Cd4S2SeTe in No. 8 was studied in HSE06@PBE, where its calculated energy gap equals 1.22 eV.
Ge2Si in No. 12 was studied in Tersoff (force field), where its cell volume per atom equals 21.7 Å³/atom.
Mg3ZnO4 in No. 221 was studied in DFT (r2SCAN), where its cell volume per atom equals 9.4 Å³/atom.
Measurements on unstrained Y2Si2O7 (C2/m) find a volume of 12.91 Å³/atom (100 K, diffraction). Within PET-OMat-S (machine-learned potential), γ-yttrium pyrosilicate in No. 14 ((001) in-plane biaxial strain of -0.75%) is found to have a cell volume per atom of 13.1 Å³/atom.
SnSiO4 in No. 4 (uniaxially strained by -0.75% along [001]) was studied in DFT-PBE, where its cell volume per atom equals 18.4 Å³/atom.
Experiment gives NiSi (Pnma) a volume of 12.15 Å³/atom (diffraction). Within vdW-DF2, ε-FeSi-type nickel monosilicide is found to have a cell volume per atom of 12.5 Å³/atom.
Within DFT (r2SCAN), fcc cadmium (remark: doubtful) is found to have an average Fermi velocity of 13.89 10⁵ m/s.
calcium cyanamide in No. 166 was studied in DFT-PBEsol, where its average high-frequency dielectric constant equals 3.387, its long-wavelength refractive index n_∞ averaged over polarisation directions equals 1.840 and its optical birefringence (extraordinary minus ordinary) equals 0.503.
CaPbAl4S8 in No. 89 was studied in revPBE, where its calculated E_g (direct) equals 3.310 eV.
MnFe2CoNi8 in Pmm2 (+1.6% biaxial strain in the (010) plane) was studied in DFT-PBEsol, where its magnetization M equals 1.32 μB/atom.
Within DFT-PBEsol, Pt4AlTlP3I3 in No. 156 (uniaxially strained by -1.5% along [0001]) is found to have a cell volume per atom of 21.3 Å³/atom.
Ta2W3MoN6 in Amm2 was studied in DFT-PBEsol, where its DOS within ~0.4 eV of E_F equals 0.447 states/eV per atom.
Within DFT-PBE, Sr6CN2S in No. 123 (remark: without LO-TO splitting) is found to have a maximum zone-center phonon frequency (no LO-TO splitting) of 443 cm^-1.
Experiment gives Ge (Fd-3m) a highest zone-centre phonon of 300.7 cm⁻¹ (diamond, single crystal, 298 K, Raman scattering). diamond-cubic Ge in Fd-3m was studied in r²SCAN+D3(BJ) (remark: without LO-TO splitting), where its maximum zone-center phonon frequency (no LO-TO splitting) equals 303 cm^-1.
Within LAK, a sheet of WS2 is found to have a conduction band minimum below the vacuum level of 4.02 eV.
Cd3ZnS4 in No. 8 was studied in DFT-PBE, where its ΔH_f equals -0.69 eV/atom.